Crystal; Space group; Case; Theory; Remark; Computed electronic band gap [eV]; lab value
TiO₂(B); C2/m; (001) slab, thickness t = 12.7 Å; PBE; doubtful: the k-points may have missed a band edge, or a crossing of bands; 2.52; TiO2 (TiO2 (B), C2/m): band gap 3.0 eV (n-type)
CoWP(001) surface; Pnma; thickness t = 10.0 Å; r2SCAN+rVV10; -; 0.00; -
ordered Mg₀.₅Zn₀.₅O(112̄0) surface; R3m; thickness t = 8.2 Å; LDA; -; 1.82; Mg0.5Zn0.5O (alloy): band gap 4.5 eV (film)
AsP₃Nb₄O₁₆; P1; -; HSE06@PBE; -; 3.65; -
rocksalt KCl(110) surface; -; thickness t = 15.8 Å; HSE06; -; 5.55; bulk KCl (Fm-3m): band gap 8.5 eV
AlIn₂Ga₃As₆; Cm; -; HSE03; -; 0.79; -
TiCoGe; P31m; -; revTPSS; -; 0.00; -
InGa₄P₃As₂(010) surface; Cm; thickness t = 7.9 Å; HSE06@PBE; -; 1.80; -
PbSiS₃; R3c; -; SCAN; -; 1.64; -
monoclinic GaAlO₃; -; -; HSE06@PBE; -; 4.76; GaAlO3 (alloy, R-3c): band gap 6.45 eV (film, XPS energy-loss onset)
HfPt2S6; C2/m; -; r2SCAN+rVV10; -; 0.95; -
Mg₂CdO₃(010) surface; Immm; thickness t = 4.4 Å; PBE; -; 1.80; -
orthorhombic SrCuO₂(001) surface; -; thickness t = 6.0 Å; LDA; -; 0.00; SrCuO2 (Cmcm): optical gap 1.42 eV (roughly, for light polarised along the Cu–O chains, at 300 K, by optical absorption and photoreflectance, on a single crystal)
ordered Ge₀.₅Si₀.₅O₂; C222₁; -; r2SCAN; -; 5.20; -
LiAg(101̄0) surface; P6₃/mmc; thickness t = 12.7 Å; PW91; -; 0.00; -
TiSiC₂; P6₃mc; -; PBE; -; 1.20; -